DFT results

When Ti2Sn (P63/mmc) is measured, the volume is 17.81 Å³/atom (diffraction). With r²SCAN, we obtain for Ti2Sn (P63/mmc, no. 194) a cell volume per atom of 18 Å^3/atom.